At the PET-MAD-S 1.6 (machine-learned potential) level, sodalite-type MgO shows a volume of 14.5 Å³ per atom. Experimentally, MgO (Fm-3m) has a volume of 9.34 Å³/atom (296 K, diffraction).

According to GGA-PBEsol, rock-salt CdTe [Fm-3m, cubic] has an energy of formation of -0.25 eV per atom. When CdTe (zincblende, F-43m) is measured, the formation enthalpy is -22.1 kcal/mol.

At the rev-vdW-DF2+U level, TiV3O8 [Cmmm] shows a net moment of 0.25 μB per atom.

At the GGA-PBEsol level, FeCo₂NiB₂ [Cm, monoclinic] (applied [010]–[100] shear of +3.6%) shows a density of states within about 0.2 eV of the Fermi level of 1.039 states/eV per atom, a spin polarisation near the Fermi level of -45.15 %, a largest spin moment on one atom of 1.803 μB, an energy relative to the unstrained cell of 3.799 meV/atom and a shear stress of 4.018 GPa.

According to PET-OMat-S (machine-learned potential), defect chalcopyrite HgGa₂Se₄ (remark: without LO-TO splitting) has a top optical phonon of 238 cm⁻¹.

At the GGA-PBE level, ordered Ga₀.₅Al₀.₅Sb [R3m, rhombohedral] shows a calculated smallest direct gap of 0.358 eV.

At the PW91 level, EuCdZnP₂ [P3m1, trigonal] ((11-20) biaxial strain, ε_∥ = +3%, ε_⊥ = 0) shows a largest spin moment on one atom of 6.754 μB.

At the PET-OMat-S+D3(BJ) (machine-learned potential) level, ordered LiCl₀.₇₅Br₀.₂₅ [C2/m, monoclinic] (+2.4% isotropic strain within the (010) plane) shows a volume of 17.4 Å³ per atom.

At the r²SCAN level, LaAs [F-43m, cubic] shows a volume of 39.2 Å³ per atom. In the lab, LaAs (Fm-3m) shows a volume of 29.09 Å³/atom (diffraction).

According to GGA-PBE, a 2D sheet of ordered Ta₂Se₀.₅Te₀.₅ has a mean distance to the nearest neighbour of 2.820 Å, a height between the outermost atoms of 7.534 Å, a lattice constant a of 3.423 Å and a mean distance from the Te site to its 5 nearest neighbours of 2.948 Å.

According to PBE+SOC, rock-salt BaO [Fm-3m] (at 4 GPa) has a hole mass (harmonic mean over directions) of 0.948 m_e.

According to GGA-PBE, ordered Sc₀.₆In₀.₄N [R-3m, rhombohedral] has a hole mass (harmonic mean over directions) of 0.419 m_e, a shear modulus (Hill average) of 108.5 GPa, a Young's modulus (Hill average) of 271.8 GPa, an elastic constant C11 of 367.1 GPa and an elastic constant C12 of 103.8 GPa.

According to HSE06@PBE, ordered In₀.₅Ga₀.₅P [Pmn2₁, orthorhombic] (-2.25% isotropic strain within the (001) plane) has a calculated smallest direct gap of 1.626 eV. In experiments on unstrained In0.5Ga0.5P (alloy, F-43m), the band gap is 1.92 eV (298 K, totally disordered alloy, near 1:1 Ga:In).

At the AM05 level, TaAl₂ [P6₂22, hexagonal] (under 16 GPa) shows a calculated band gap of 0.00 eV.

According to LDA (VWN), HfSi [Pnma, orthorhombic] (same cell size and shape as TiSi) has a density of states within about 0.2 eV of the Fermi level of 0.197 states/eV per atom.

At the GFN1-xTB (tight binding) level, MoSi₄C₅ [P3m1, trigonal] shows a volume of 11.8 Å³ per atom.

At the GGA-PBE level, TaNb₂CN₂ [Immm, orthorhombic] ((001) biaxial strain, ε_∥ = +3%, ε_⊥ = 0) shows a density of states within about 0.2 eV of the Fermi level of 0.478 states/eV per atom, an energy relative to the unstrained cell of 40.28 meV/atom and a mean in-plane stress, positive in tension of 18.28 GPa.

At the r²SCAN level, BePb₂S₂Se [P3m1, trigonal] (same cell size and shape as BeCd₂S₂Se) shows a calculated smallest direct gap of 0.991 eV.

At the PBE+D3(BJ) level, MgSn2ZnO4 [P4/nmm] (at 2 GPa) (remark: doubtful) shows a mean electron mass of 0.60 electron masses.

According to MACE-MPA-0+D3(BJ) (machine-learned potential), ZrHfO4 [P21/c] (-0.75% uniaxial strain along [001]) has a volume of 12.8 Å³ per atom.

At the revPBE level, La₅Bi₃ [P6₃/mcm, hexagonal] shows an energy of formation of -0.82 eV per atom.

According to GGA-PBEsol, kalsilite (KAlSiO4) [P63] has a static permittivity of 6.8.

At the GGA-PBEsol level, LuLaRu₆Ge₄ [P6/mmm, hexagonal] (under 3 GPa) shows a volume of 16.5 Å³ per atom.

According to DFT-LDA, Ta₂NbCN₂ [Cm, monoclinic] has a density of states within about 0.4 eV of the Fermi level of 0.241 states/eV per atom.